## K$_{2}$RbSbBr$_{8}$ (P-1)
r²SCAN+rVV10 results
volume per atom: 34.5 A^3/atom

## CoBaO$_{2}$Cl (Cmcm)
r²SCAN+U results
volume per atom: 20.7 A^3/atom

## BiPbNaS$_{3}$ (P2$_{1}$/m)
r²SCAN+rVV10 results
volume per atom: 24.5 A^3/atom

## MoWCu2Sr4O12 (P4/m)
r2SCAN results
volume per atom: 12.4 A^3/atom

## C$_{28}$H$_{22}$Ag$_{2}$Cl$_{2}$O$_{8}$ (P-1)
r²SCAN+rVV10 results
volume per atom: 9.9 A^3/atom

## Sn6NiDy2 (Cmmm)
r2SCAN results
volume per atom: 24.0 A^3/atom

## Pu$_{3}$NaCs$_{4}$Br$_{12}$ (C2/m)
r²SCAN+U results
volume per atom: 39.9 A^3/atom

## GaCuTeSe (R3m)
r²SCAN+rVV10 results
volume per atom: 24.6 A^3/atom

## Th$_{6}$As$_{2}$P$_{3}$S (C2/m)
r²SCAN+rVV10 results
volume per atom: 25.4 A^3/atom

## NpBaTlS$_{4}$ (I4mm)
r²SCAN+rVV10 results
volume per atom: 29.7 A^3/atom

## SnPd$_{2}$Li (Fm-3m)
r2SCAN results
volume per atom: 15.6 A^3/atom
experiment: volume 15.36 Å³/atom (diffraction)

## IrSnAlO$_{6}$ (P-31c)
r2SCAN results
volume per atom: 10.5 A^3/atom

## Rh$_{5}$Mg$_{2}$B$_{2}$As (P4/mbm)
r2SCAN results
volume per atom: 12.8 A^3/atom

## Hf$_{2}$Si (P6$_{3}$/mmc)
r2SCAN results
volume per atom: 18.2 A^3/atom

## GdSiBO$_{5}$ (P3$_{1}$)
r2SCAN results
volume per atom: 10.7 A^3/atom

## CrNi14Zn (P4/mmm)
r2SCAN results
volume per atom: 10.8 A^3/atom

## RbSbB$_{2}$O$_{6}$ (Pmn2$_{1}$)
r2SCAN results
volume per atom: 13.3 A^3/atom
experiment: RbSbB2O6 (Cc): volume 12.67 Å³/atom (293 K, diffraction)

## SrWMnP2 (I-4m2)
r2SCAN results
volume per atom: 19.2 A^3/atom

## C$_{15}$H$_{11}$I$_{2}$MnN$_{3}$ (C2/c)
r²SCAN+rVV10 results
volume per atom: 12.2 A^3/atom

## Ag$_{2}$YHoTe$_{4}$ (Cmm2)
r²SCAN+rVV10 results
volume per atom: 29.0 A^3/atom

## Pu$_{3}$NaRb$_{4}$O$_{12}$ (Im-3m)
r2SCAN results
volume per atom: 16.1 A^3/atom

## CuCoCaGe$_{2}$ (I-4m2)
r2SCAN results
volume per atom: 16.9 A^3/atom

## AlMnPd$_{2}$ (P4/mmm)
r2SCAN results
volume per atom: 14.6 A^3/atom

## Zr2Re (P42/mnm)
r2SCAN results
volume per atom: 19.6 A^3/atom